r²SCAN+rVV10 run on Bi8Te9 (R-3m) finished: magnetic moment per atom = 0.0 μ_B/atom
HSEsol run on Na3AlP2 (Ibam) finished: magnetic moment per atom = 0.0 μ_B/atom
GGA-PBEsol run on Si7O2N7H3 (P1) finished: magnetic moment per atom = 0.0 μ_B/atom
GGA-PBE run on B2GeO5 (C222_1) finished: magnetic moment per atom = 0.0 μ_B/atom
r²SCAN+U run on Br4CsMn (R-3) finished: magnetic moment per atom = 0.7 μ_B/atom
r²SCAN run on Ge6LaY2 (Imma) finished: magnetic moment per atom = 0.0 μ_B/atom
r²SCAN+rVV10 run on FLuO (Pnma) finished: magnetic moment per atom = 0.0 μ_B/atom
r²SCAN run on Fe2O3 (Cm) finished: magnetic moment per atom = 0.5 μ_B/atom; vs expt.: Fe2O3 (maghemite (γ)): saturation moment per atom 0.476 μB (0 K)
r²SCANh run on BCu3S3 (Cmc2_1) finished: magnetic moment per atom = 0.0 μ_B/atom
GGA-PBE run on EuGa4 (I4/mmm) finished: magnetic moment per atom = 1.4 μ_B/atom; vs expt.: saturation moment per atom 1.38 μB (single crystal, in a saturating field, saturation magnetization)
GGA-PBE run on PbTe3V (Cmcm) finished: magnetic moment per atom = 0.0 μ_B/atom
r²SCAN run on NaLa2Cu3P3 (P63/mmc) finished: magnetic moment per atom = 0.0 μ_B/atom